Q: What does DFT (LDA) give for ordered Hf0.5Zr0.5GeO4 (I-4m2)?
A: The volume is 11.4 Å³/atom.

Task: estimate the PET-OMat-S (machine-learned potential) result for GeSeSn2Te2 (P3m1).
Answer: volume 30.0 Å³/atom

Task: estimate the SevenNet-0 (machine-learned potential) result for FeO6Sb2Sc (R3m) (remark: not the ground state).
Answer: volume 14.5 Å³/atom

When K3SbS4 (Cmc21) is measured, the volume is 29.12 Å³/atom (diffraction).
Task: estimate the DFT (PBE) result for potassium thioantimonate (Cmc21).
Answer: volume 30.6 Å³/atom

Experiment gives NaLiCO3 (P1) a volume of 10.78 Å³/atom (295 K, diffraction).
Task: estimate the PBE+D4 result for lithium sodium carbonate (C2/m).
Answer: volume 10.9 Å³/atom

Q: What does DFT (LDA) give for ordered Al0.75In0.25 (Pm-3m)?
A: The volume is 18.2 Å³/atom.

Task: estimate the EAM (force field) result for ReW3 (Immm).
Answer: volume 15.1 Å³/atom

Q: What does DFT (PBE) give for AlCuInNi (I4/mmm)?
A: The volume is 14.6 Å³/atom.

Task: estimate the DFT (PBE) result for Al8C3Si3 (Cm).
Answer: volume 15.9 Å³/atom

Q: What does PET-OMat-S (machine-learned potential) give for CNNb2 (R-3m)?
A: The volume is 11.3 Å³/atom.

Task: estimate the PET-OMAD-S (machine-learned potential) result for AlAs6Ga4In (Cm).
Answer: volume 23.6 Å³/atom

As measured, Au (Fm-3m) has a volume of 16.88 Å³/atom (293 K, diffraction).
Task: estimate the EAM (force field) result for gold.
Answer: volume 17.0 Å³/atom

Task: estimate the MACE-MPA-0 (machine-learned potential) result for Ta3Ge2Si4 (C2).
Answer: volume 15.0 Å³/atom

Task: estimate the PET-MAD-S 1.6+D3(BJ) (machine-learned potential) result for Mo3S4Se2 (P1).
Answer: volume 18.8 Å³/atom

Task: estimate the PET-MAD-S 1.6 (machine-learned potential) result for ordered Mg0.4Zn0.6S (R3m).
Answer: volume 20.8 Å³/atom

Q: What does SevenNet-0 (machine-learned potential) give for ordered Sn0.5Si0.5O2 (C2221)?
A: The volume is 17.8 Å³/atom.

Q: What does DFT (PBEsol) give for ordered Mg0.5Cd0.25Zn0.25O (P3m1)?
A: The volume is 12.9 Å³/atom.

Q: What does PET-OMAD-S (machine-learned potential) give for Sn3Ge3Se3TeS2 (Amm2)?
A: The volume is 24.1 Å³/atom.

Experimentally, CsCl (Fm-3m) has a volume of 43.24 Å³/atom (diffraction).
Q: What does DFT (PBEsol) give for rock-salt cesium chloride (Fm-3m)?
A: The volume is 40.9 Å³/atom.

Q: What does DFT (PBE) give for Bi2SSe2Sn (Imm2)?
A: The volume is 27.5 Å³/atom.

Task: estimate the PET-OMat-S (machine-learned potential) result for SnSiGe2 (P3m1).
Answer: volume 25.8 Å³/atom

Task: estimate the MACE-MPA-0 (machine-learned potential) result for Au2BaMn (P4/mmm).
Answer: volume 24.0 Å³/atom

Task: estimate the DFT (PBE) result for Al3As5B2GaP (Cm).
Answer: volume 19.6 Å³/atom

Task: estimate the WC result for ordered Mg0.5Zn0.5Te (Cm).
Answer: volume 31.3 Å³/atom